Simulation summary

Formula; Space group; Method; Calculated smallest valence-to-conduction band gap at the same k-point [eV]; expt.
tetragonal SrIBr; P4/nmm; HSE06+D3(BJ); 4.251; SrIBr (Pnma): optical gap = 5.7 eV (78 K)